First-principles data

Formula; Space group; System; Functional; Volume [Å³ per atom]; lab value
Ni4BaO8; No. 166; -; LDA; 12.7; -
Al8CdCaO14; No. 5; +1.5% [010] uniaxial strain; PBEsol; 12.4; -
NiRuSc2; No. 123; -; vdW-DF-cx; 15.7; -
NbVC2; No. 166; -; r2SCAN-L; 10.2; -
KN3; R-3m; -; WC; 20.5; KN3 (I4/mcm): volume 16.62 Å³/atom (diffraction)
SnGe2N4; No. 74; -; r²SCAN; 11.0; -
CdAgCuGeS3Se; No. 1; -; LC-ωPBE; 21.5; -
zircon-type VLaO4; -; -; HSE06; 15.1; VLaO4 (P21/c): volume 13.90 Å³/atom (293 K, diffraction)
Sn2Fe; No. 123; -; PBEsol; 19.2; Sn2Fe (I4/mcm): volume 18.92 Å³/atom (295 K, diffraction)
InAuSe2; No. 1; -; r2SCAN-L; 27.7; -
Al2InN3; No. 156; -1.5% [0001] uniaxial strain; PBEsol; 11.9; -
Ti2Ag2NiCuZn2; P-4m2; -; r²SCAN; 14.4; -